Computed values

rev-vdW-DF2 gives CrTaSe4 (P-6m2) (remark: doubtful) a density of electronic states g(E) within roughly 0.4 eV on either side of the Fermi level of 0.480 states/eV per atom. DFT-PBEsol predicts that the (110) surface of Heusler MnCo2Si (Fm-3m) (7.9 Å film) has a specific surface energy of 2.49 J m⁻². DFT-PBEsol predicts that Sb$_2$MnFeO$_6$ (R3) (remark: not the ground state) has a density of 6.286 g/cm^3, a mean NN distance of 1.970 Å, an a-axis length of 5.481 Å, a unit-cell parameter c of 13.72 Å and an avg. distance from Sb to its 6 NNs of 2.360 Å. optB86b-vdW predicts that a (1 1 0)-oriented surface of B2 nickel monoaluminide (4.0 Å thick film) (remark: doubtful: it includes the strain energy of another functional's geometry) has a specific surface energy of 1.89 J m⁻². DFT (LDA) predicts that Sb substituting for S in a sheet of MoS2 (4.17% Sb) (remark: doubtful: the moment doesn't fit the electron count, so bands are partly filled on this k-mesh) has a total magnetization of the cell of 0.880 μ_B and a maximum spin magnetic moment on a single atom of 0.093 μ_B. DFT-PBEsol predicts that a (10-10) film of Ti (about 10 Å thick, with Nb for the outermost Ti) has a work function Φ of 4.77 eV. PET-OMat-S (machine-learned potential) gives Ni$_2$AsBi (P$\bar{6}$m2) an incompressibility of 107 GPa. SevenNet-l3i5 (machine-learned potential) predicts that a neutral oxygen vacancy (next to 1 Ta and 1 Ti) in Sr$_2$TiTaO$_6$ (P4/mmm) (30 atoms per supercell, pure elements as reference) has an E$_f$ of 6.00 eV. DFT-PBEsol gives Sb$_2$Y$_3$Al$_3$N$_8$ (Pm) (remark: doubtful) an average electron effective mass of 0.70 m_0. PET-OMat-S+D3(BJ) (machine-learned potential) gives a neutral hafnium vacancy in hafnium zirconate (I4$_1$/a) (24 atoms per supercell, pure elements as reference) an E$_f$ of 16.81 eV. PET-OMAD-S+D3(BJ) (machine-learned potential) predicts that AgAlSSe (Cc) has an average volume per atom of 21.5 A^3/atom. DFT-r2SCAN gives HfNbCN (R3m) an a-axis length of 3.182 Å and a unit-cell parameter c of 15.70 Å. MACE-MPA-0+D3(BJ) (machine-learned potential) gives a selenium dopant on a bromine site in CdI2-type magnesium dibromide (-0.5% biaxial strain in the (0001) plane, 1/18 doping) a substitutional energy of 2.02 eV. DFT-PBE predicts that a (10$\bar{1}$0)-oriented surface of SiPb (P6$_3$mc) (15.3 Å thick film) has a mean NN distance of 2.699 Å, a slab thickness between the outermost nuclei of 13.43 Å and a shortest interatomic distance of 2.653 Å. LAK gives Al3Ga2AsSb4 (Cm) an average volume per atom of 29.3 A^3/atom. DFT-PBEsol predicts that an aluminum dopant on a germanium site in A15 triniobium germanide (sublattice concentration 1/8) (remark: doubtful) has a density of electronic states g(E) within roughly 0.4 eV on either side of the Fermi level of 1.049 states/eV per atom. rev-vdW-DF2 predicts that a (0 1 0)-oriented surface of Ga$_2$S$_2$Se (Cc) (9.8 Å thick film) (remark: doubtful: it includes the strain energy of another functional's geometry) has a specific surface energy of 0.55 J m⁻². Experimentally, YPtSb (F-43m) has a = 6.516 Å (diffraction). DFT-PBE gives yttrium platinum antimonide (F$\bar{4}$3m) an a-axis length of 6.619 Å, a density of 9.295 g/cm^3, a mean NN distance of 2.866 Å and an avg. distance from Pt to its 8 NNs of 2.866 Å. DFT-PBEsol predicts that HfGeSi$_4$N$_8$ (Pm) (remark: doubtful: the cell and its end members may not have kept one structure) has a mixing energy relative to GeSi$_2$N$_4$ and HfSi$_2$N$_4$ in the P21/m structure of 32.80 meV per atom. DFT-r2SCAN gives a bismuth dopant on a mercury site in HgBa$_2$CuO$_4$ (P4/mmm) (sublattice concentration 1/4) a density of electronic states g(E) within roughly 0.4 eV on either side of the Fermi level of 0.158 states/eV per atom. DFT-PBE predicts that Al substituting for Zn (site 1 of 2) in MgZnO2 (Ama2) (1 in 8) has a substitutional energy of -2.48 eV. In experiments on bulk MgTe (F-43m), the band gap is 3.67 eV (2 K). PBE0@PBE predicts that a (1 1 0)-oriented surface of magnesium telluride (Fm$\bar{3}$m) (12.5 Å thick film) has a calculated bandgap of 1.96 eV. DFT-r2SCAN predicts that a tin dopant on a titanium site in La$_2$TiBiO$_6$ (R3) (sublattice concentration 1/4) (remark: doubtful: it includes the strain energy of another functional's geometry) has a substitutional energy of 4.80 eV. DFT-PBEsol gives Hf3Zr3CN5 (P31m) a density of electronic states g(E) within roughly 0.4 eV on either side of the Fermi level of 0.258 states/eV per atom and a mixing energy relative to HfZrN$_2$ and HfZrC$_2$ in the P$\bar{6}$m2 structure of -2.913 meV per atom.